Q: What does LAK give for Ti2Al3 [I4/mmm, #139]?
A: The electronic density of states near the Fermi level (within about 0.2 eV) is 0.619 states/eV per atom.

Q: What does r2SCAN give for W2Co3Al3 [P4mm, #99]?
A: The average volume per atom is 13.0 Å³/atom.

Task: estimate the rev-vdW-DF2 result for AgC4N3 [Ima2] (+1.6% biaxial strain in the (010) plane).
Answer: average volume per atom 15.3 Å³/atom

Q: What does r2SCAN give for Ba2Pb2As2O [I4/mmm]?
A: The E_f is -1.10 eV/atom.

Q: What does PBEsol give for MgCu2SiSSe3 [Cm, #8] (67% unlike-species pairs, Cm ordering)?
A: The calculated bandgap energy is 0.99 eV.

Q: What does SevenNet-l3i5 (machine-learned potential) give for Ir3Pd5 [P4/mmm, #123] (remark: without LO-TO splitting)?
A: The highest optical phonon frequency at Γ is 194 cm⁻¹.

Q: What does SevenNet-l3i5 (machine-learned potential) give for Sr2ZrBiO6 [P21/c, #14]?
A: The E_f is -2.51 eV/atom.

Task: estimate the TASK result for Mg6SeS2Te3 [P31m, #157].
Answer: me* 0.30 m_0

Q: What does v2-sregTM give for AgCuBi2O2S2 [P-4m2, #115]?
A: The direction-averaged hole mass mh (harmonic mean) is 0.604 m_0 and the median of the energy distribution of optical transitions is 4.334 eV.

Task: estimate the SCAN0 result for C2H6Cd [P21/c, #14].
Answer: calculated bandgap energy 5.76 eV

Q: What does MS-B86bl give for Fe2PtPd3Rh2 [Pmmm, #47]?
A: The magnetic moment per atom is 1.15 μB per atom.

Q: What does LDA give for lead ferrotantalate (Pb2FeTaO6) [P4/mmm, #123] (remark: not the ground state; doubtful: it includes the strain energy of another functional's geometry)?
A: The E_f is -2.15 eV/atom.

Q: What does r2SCAN give for Sc3SbIn2F14 [Imm2]?
A: The direction-averaged hole mass mh (harmonic mean) is 1.480 m_0 and the median of the energy distribution of optical transitions is 8.111 eV.

Q: What does rVV10 give for C20H17N3O3 [P1, #1] (pressurized to 1 GPa)?
A: The average volume per atom is 9.0 Å³/atom.
As measured, C20H17N3O3 (P1) at ambient pressure has a volume of 10.45 Å³/atom (293 K, diffraction).

Q: What does r2SCAN give for SmMn2Sn2 [I4/mmm, #139]?
A: The magnetic moment per atom is 1.18 μB per atom.

Q: What does PBEsol give for Pd9NiCu2 [P4/mmm]?
A: The electronic density of states near the Fermi level (within about 0.4 eV) is 1.270 states/eV per atom, the spin polarization around the Fermi energy is -17.96 % and the largest local spin magnetic moment μ_spin is 0.737 Bohr magnetons.